GaBP2 (P3m1), +1.6% biaxial strain in the (11-20) plane by PET-MAD-S 1.6 (machine-learned potential) => volume per atom 16.1 A^3/atom
ZrSi5Ge6 (C222) by PET-OMat-S (machine-learned potential) => bulk modulus K 65 GPa
SrRuO3 (P63mc), under an applied pressure of 15 GPa by MACE-MPA-0 (machine-learned potential) (remark: doubtful) => volume per atom 12.1 A^3/atom [measured: SrRuO3 (Pnma) at ambient pressure: volume 12.08 Å³/atom (diffraction)]
Ru5CoNi2 (I4/mmm), under an applied pressure of 8 GPa by DFT-PBEsol => net spin moment 0.21 Bohr magnetons per atom
WMo2Pt2 (I4mm), in the unit cell of WMo2Co2 by AM05 => electronic DOS in a window of about ±0.2 eV centered on the Fermi energy 0.531 states/eV per atom
MgIn2HfO6 (R-3), in the unit cell of MgLa2HfO6 by DFT-PBEsol => elastic stiffness c33 149.7 GPa, elastic stiffness c44 54.76 GPa, ν_VRH 0.261, polycrystalline longitudinal elastic wave velocity vl 5.017 km/s, S-wave velocity of the polycrystalline material 2.853 km/s, ΘD (elastic) 403.4 K
Hf3W2Se9Te (P3m1) by MS-B86bl => electronic DOS in a window of about ±0.4 eV centered on the Fermi energy 0.267 states/eV per atom
MoTlOF2 (P4/mmm) by SevenNet-l3i5 (machine-learned potential) => lowest optical-branch frequency at the BZ center (negative for an imaginary mode) -50.54 cm-1
Ga5N2PSb2 (R3m), under an applied pressure of 2.5 GPa by BEEF-vdW => volume per atom 20.0 A^3/atom
C3H5AuClN (P21/m) by r2SCAN+D3(BJ) => hole effective mass (harmonic mean over directions) 3.354 m_0
C4H6I2N2Zn (Cmcm), at 1 GPa by rVV10 (remark: without LO-TO splitting) => highest Γ-point phonon frequency 3071 cm-1
KPbTa2O6 (Fm-3m), uniaxially strained by +2% along [110] by SevenNet-0 (machine-learned potential) => E_strained − E_unstrained 3.203 meV/atom, uniaxial stress (+ tensile, − compressive) 3.859 GPa
CaLa2Ag6 (P6/mmm) by DFT-PBEsol => bulk modulus K 56 GPa
BiNi2F9 (P321) by AM05 => electronic DOS in a window of about ±0.4 eV centered on the Fermi energy 0.314 states/eV per atom, spin polarisation in the vicinity of the Fermi level 24.15 %, maximum local spin moment 0.790 Bohr magnetons
TiSn2Se6, free-standing 2D crystal by DFT-PBEsol => work function 5.70 eV
LaSn2BiO6 (R-3), uniaxially strained by +0.5% along [11-20] by DFT-PBEsol => E_strained − E_unstrained 0.046 meV/atom, uniaxial stress (+ tensile, − compressive) 0.279 GPa